TiNb2MoO10 [No. 10] by rev-vdW-DF2 -> calculated density 4.25 g/cm³
BaCrF6 [R-3m] by hybrid DFT (HSE06) (remark: the magnetic order is undecided) -> net spin moment 0.25 Bohr magnetons per atom
ScAsSe [No. 129] by DFT (r2SCAN) -> mean atomic volume 19.6 Å3/atom
Mg4Ni3Pt9 [No. 221] by BEEF-vdW (remark: the magnetic order is undecided) -> net spin moment 0.19 Bohr magnetons per atom
Mg4Ta6Mo6Zn2C9 [No. 12] by r²SCAN-L -> mean atomic volume 13.6 Å3/atom
GeVO4 (310) surface [No. 109] by r²SCAN+U -> surface energy per unit area 1.10 J m-2
potassium bismuthate [No. 182] by r²SCAN+rVV10 -> mean atomic volume 16.9 Å3/atom
Bi2TeS2 [No. 62] by r²SCAN+D4 -> formation energy from the elements -0.35 eV atom⁻¹
Ga2TeSe [No. 51] by HSE06+D3 -> calculated minimum direct band gap 1.27 eV, calculated energy gap including spin-orbit interaction 1.01 eV, calculated density 5.51 g/cm³, formation energy with respect to competing phases 17 meV per atom [lab value: GaTe0.5Se0.5 (alloy, monoclinic, C2/m): band gap 1.8 eV (nanostructure, photoluminescence)]
SrLaBiTe [F-43m] by hybrid DFT (HSE06) -> calculated VBM–CBM gap 0.71 eV
Na3Co7O14 (17-2) surface [No. 8] by r²SCAN+U+rVV10 -> surface energy per unit area 1.25 J m-2
GaTiTe3Cl [No. 164] by r²SCAN+D4 -> formation energy from the elements -0.80 eV atom⁻¹
HgZn17PdTe18 (010) surface [No. 31] by the study of adsorption in HSE06+D4 (starting from r²SCAN's structures) -> E_ads(O) from HSE06+D4 2.07 eV, E_ads(S) from HSE06+D4 0.36 eV, HSE06-D4 adsorption energy of O relative to that of S 1.71 eV
Ti4V2C5 [No. 12] by DFT (r2SCAN) -> formation energy from the elements -0.88 eV atom⁻¹
Ag2ZrSiO5 [No. 52] by DFT (r2SCAN) -> net spin moment 0.00 Bohr magnetons per atom
Cs4MgI6 [No. 167] by DFT (r2SCAN) -> modulus of rigidity (G) 6 GPa, Young's modulus 15 GPa